Simulation summary

SevenNet-0 (machine-learned potential) predicts that RbGaC2O6 in R-3 has a formation enthalpy of -1.66 eV atom⁻¹.
PBEsol predicts that YTaSb in P4/nmm (on the lattice of YHfSb) has an electrical resistivity at 300 K of 33.3 μΩ·cm.
r2SCAN gives RbCu₂VS₄ in Ama2, orthorhombic (+6.75% shear, axes [100] and [010]) an energy relative to the unstrained structure of 1.822 meV/atom and a τ_shear of 0.394 GPa.
PBEsol predicts that Cr₂FePd₂ in Cmcm, orthorhombic has a net spin moment of 0.65 μB/atom.
AM05 gives Ti₄ZnInN₂ in P6̄m2, hexagonal (remark: doubtful: it includes the strain energy of another functional's geometry) a formation enthalpy of -1.23 eV atom⁻¹.
PBEsol gives ordered In₀.₄Ga₀.₆As₀.₈Sb₀.₂ in R3m, rhombohedral a volume of 26.1 A^3/atom.
SevenNet-l3i5 (machine-learned potential) predicts that YCuGa₅ in P4/mmm, tetragonal has a formation enthalpy of -0.35 eV atom⁻¹.
HSE06 gives TiPd₇ in I4/mmm, tetragonal (under biaxial strain of -1.2% in the (100) plane) an electronic density of states near the Fermi level (within about 0.2 eV) of 0.497 states/eV per atom, an energy relative to the unstrained structure of 2.731 meV/atom and a ⟨σ∥⟩ (tension positive) of -2.168 GPa.
HSE06+D3 predicts that C₃S₂ in Cmce, orthorhombic (under an applied pressure of 0.5 GPa) (remark: without LO-TO splitting) has a maximum zone-center phonon frequency (no LO-TO splitting) of 2233 cm^-1.
r2SCAN predicts that TaCuNi in P63/mmc (on the lattice of TaIrNi) has an electronic density of states near the Fermi level (within about 0.2 eV) of 0.677 states/eV per atom, a maximum local spin moment of 0.000 μ_B, a direction-averaged Drude plasma frequency of 4.617 eV, an intraband plasma frequency ωp (E ∥ ab) of 3.700 eV, a free-carrier plasma energy in the c direction of 6.047 eV and a direction-averaged resistivity scaling figure of merit (ρ0λ) of 9.702 10⁻¹⁶ Ω m².
PBEsol0 predicts that alpha-V₂O₅ in Pmmn, orthorhombic (under biaxial strain of -1.5% in the (100) plane) has a calculated lowest direct bandgap of 4.395 eV. Experimentally, unstrained V2O5 (Pmmn) has a smallest direct gap of 2.3 eV (powder, diffuse reflectance).
r2SCAN predicts that Cs₄AuHCl₂ in P2/m, monoclinic (remark: doubtful) has a hole conductivity effective mass (directional harmonic mean) of 4.618 m_0.